cubic spinel Ge3N4, V_Ge^{0} (6-fold site), Ge-rich limit, 28-atom supercell | LDA (remark: doubtful: it includes the strain energy of another functional's geometry) | formation energy E_f 7.94 eV
CdZnHg2Te4 (I-42m) | PBEsol | bulk elastic modulus 43 GPa
Cd3ZnLi4As4 (P-43m) | PBE | lattice parameter a 6.239 Å
SnGeBi4Se8 (Cm), two-dimensional crystal, number of layers: 1 | revTPSS | computed VBM–CBM gap 0.00 eV
HgPdMgLi (F-43m), Au_Hg, 1/8 substitution | PET-OMAD-S (machine-learned potential) | energy of substitution -0.07 eV
SnSiC2 (P-4m2) | MACE-MPA-0 (machine-learned potential) | bulk elastic modulus 152 GPa
TiWO4(100) slab (I-4m2), 7.9 Å thick | PBE | surface energy σ 0.79 J m-2
ZnGaInO4 (R3m) | mBJ | computed largest spacing between adjacent energy levels near the Fermi level 2.872 eV | computed ε(lowest unoccupied) − ε(highest occupied) 2.872 eV; vs experimental value: ZnGaInO4 (R-3m): band gap 3.5 eV (single crystal)
ordered Mg0.5Zn0.5O(11-20) slab (P3m1), 8.2 Å thick | PBEsol | average distance from each atom to its closest neighbor 1.925 Å | z_max − z_min of the slab's atomic positions 6.578 Å | min. internuclear distance 1.868 Å
ZrHfSe3Te (P3m1), Hf_Zr^{0}, 24-atom cell, chemical potentials of the pure elements | rev-vdW-DF2 | formation energy E_f 0.08 eV
chalcopyrite MgSiN2 (I-42d), V_Si^{0}, 32-site supercell | PBEsol | mean outward relaxation of the nearest neighbours around the defect 0.335 Å | largest host-atom relaxation distance 0.343 Å
PtS2 (P-3m1), two-dimensional crystal, number of layers: 1 | MS2 | orientationally averaged effective hole mass (harmonic average) 1.712 m_e
Ni (Fm-3m), (110) surface, 9.8 Å film | PBEsol | net spin moment 0.66 Bohr magnetons per atom
ordered Sn0.25Si0.25Ge0.5 (P-4m2), Ga_Sn, 25% Ga doping | r2SCAN | computed largest spacing between adjacent energy levels near the Fermi level 0.343 eV | computed ε(lowest unoccupied) − ε(highest occupied) 0.000 eV
La2SO6 (C2/c) | PBE | atomic volume 14.0 Å^3/atom
Zn2CdO3 (R3) | PBEsol | ΔHf -1.29 eV atom⁻¹
ordered Ta0.25Nb0.75N (Pmm2), V_Nb^{0} (site 1 of 3), 32-site supercell | HSE06 (remark: doubtful: the step to a band edge, which was taken from another method's bands, may not hold here) | computed ε(lowest unoccupied) − ε(highest occupied) 0.000 eV
Cu5Ni (C2/m) | PET-OMat-S (machine-learned potential) | atomic volume 11.6 Å^3/atom
O3-CoNaO2 | PET-OMat-S (machine-learned potential) | atomic volume 9.6 Å^3/atom
Si3C(11-20) slab (R3m), 16.5 Å thick | PBEsol | computed VBM–CBM gap 0.00 eV
InGaNAs (R3m), (11-20) surface, 3.7 Å film | LDA | surface energy σ 0.66 J m-2
scheelite-type ReAgO4(001) slab, 11.6 Å thick | PBE0@PBE | EA 4.40 eV
Ta2O5(010) slab (Cmmm), 6.4 Å thick | r2SCAN | EA 3.42 eV; vs experimental value: Ta2O5 (phase not stated): electron affinity 3.2 eV
WPI (P6_3mc), two-dimensional crystal, 2-layer | r2SCAN+rVV10 | cleavage energy 1.07 J m-2
δ-SnAu(10-10) slab, 15.0 Å thick | PBEsol | average distance from each atom to its closest neighbor 2.792 Å | z_max − z_min of the slab's atomic positions 13.41 Å | min. internuclear distance 2.751 Å
HfZr2TiN2 (Amm2) | PBEsol | density of states N(E) averaged over approximately EF ± 0.4 eV 0.512 states/eV per atom
tetragonal WSi2 | optB88-vdW | density of states N(E) averaged over approximately EF ± 0.2 eV 0.087 states/eV per atom
B1 AgBr | HSE06@PBE | computed VBM–CBM gap 1.95 eV; vs experimental value: band gap 2.8 eV (probably from optical gap)
AgCsO (I4/mmm), P_O, 1/12 substitution | B3LYP (remark: doubtful) | computed largest spacing between adjacent energy levels near the Fermi level 2.170 eV
BiSbTe3 (R3m), two-dimensional crystal, 2-layer | PET-OMAD-S+D3(BJ) (machine-learned potential) | cleavage energy 0.77 J m-2
Bi3Ga2In (I-4m2) | PBE | frequency of the lowest Γ-point optical mode (negative values denote imaginary frequencies) 27.66 cm^-1
O1-CoO2 (P-3m1) | r2SCAN+D3(BJ) | lattice parameter a 2.782 Å | unit-cell parameter c 4.278 Å | density 5.267 g/cc | average distance from each atom to its closest neighbor 1.857 Å | mean interlayer spacing ⟨d⟩ 4.278 Å; vs experimental value: a = 2.82, c = 4.238 Å (X-ray powder diffraction)